{"compound": "Ni", "method": "rev-vdW-DF2", "net magnetic moment μ [Bohr magnetons per atom]": 0.60, "measured": "saturation moment per atom 0.604 μB (fcc, 0 K)"}
{"compound": "Ti-Mn compound TiMn2", "space_group": "P6_3/mmc", "method": "r2SCANh", "remark": "in its own antiferromagnetic order", "net magnetic moment μ [Bohr magnetons per atom]": 0.00}
{"compound": "potassium iron oxide (KFeO2)", "space_group": "Pbca", "method": "rVV10", "remark": "in its own antiferromagnetic order", "net magnetic moment μ [Bohr magnetons per atom]": 0.00}
{"compound": "rubidium osmium oxide (RbOs2O6)", "space_group": "Fd-3m", "method": "r2SCAN+D4", "remark": "in its own antiferromagnetic order", "net magnetic moment μ [Bohr magnetons per atom]": 0.00}
{"compound": "nickelphosphide (Ni3P)", "method": "LDA", "net magnetic moment μ [Bohr magnetons per atom]": 0.00}
{"compound": "manganese boride (MnB4)", "space_group": "P2_1/c", "method": "revPBE+D3", "net magnetic moment μ [Bohr magnetons per atom]": 0.00}
{"compound": "GdPd3", "space_group": "Pm-3m", "method": "LAK", "net magnetic moment μ [Bohr magnetons per atom]": 1.79, "measured": "saturation moment per atom 1.75 μB (cubic AuCu3 type, 1.8 K, isothermal magnetisation)"}
{"compound": "CsCl-type HfRh", "method": "revTPSS", "net magnetic moment μ [Bohr magnetons per atom]": 0.00}
{"compound": "Ni-Ti-Sn compound Ni2TiSn", "space_group": "Fm-3m", "method": "B3LYP", "net magnetic moment μ [Bohr magnetons per atom]": 0.00}
{"compound": "Ba2YCu4O8 (Y124)", "method": "HSE06", "net magnetic moment μ [Bohr magnetons per atom]": 0.07}
{"compound": "Cr2GaC", "space_group": "P63/mmc", "method": "revTPSS", "remark": "in its own antiferromagnetic order", "net magnetic moment μ [Bohr magnetons per atom]": 0.00}
{"compound": "pyrite-type MnTe2", "space_group": "Pa-3", "method": "PBEsol", "remark": "in its own antiferromagnetic order", "net magnetic moment μ [Bohr magnetons per atom]": 0.00}
{"compound": "barium gadolinium indium telluride (Ba2GdInTe5)", "space_group": "Cmc2_1", "method": "r2SCAN+rVV10", "remark": "in its own antiferromagnetic order", "net magnetic moment μ [Bohr magnetons per atom]": 0.00}
{"compound": "FePS3", "space_group": "C2/m", "method": "r2SCAN+rVV10", "remark": "in its own antiferromagnetic order", "net magnetic moment μ [Bohr magnetons per atom]": 0.00}
{"compound": "A15 V3Sn", "space_group": "Pm-3n", "method": "vdW-DF3-opt2", "net magnetic moment μ [Bohr magnetons per atom]": 0.00}
{"compound": "rutile NiF2", "space_group": "P42/mnm", "method": "revTPSS", "remark": "in its own antiferromagnetic order", "net magnetic moment μ [Bohr magnetons per atom]": 0.00}